Compound, Space group, Theory, Calculated band gap [eV], experimental value
cadmium diarsenide (CdAs₂), "Pna2₁, orthorhombic", r2SCAN meta-GGA, 1.2, CdAs2 (I4122): band gap = 1.0 eV (298 K)
lithium metavanadate (LiVO₃), "Cc, monoclinic", DD-RSH-CAM, 7.3, "LiVO3 (C2/c): band gap = 3.1 eV (powder, 295 K, diffuse reflectance)"
KMgAlAs₂, "Cccm, orthorhombic", HSE06 hybrid DFT, 2.1, -
Hf₂CoCuSn₂, "Pmn2₁, orthorhombic", r2SCAN meta-GGA, 0.0, -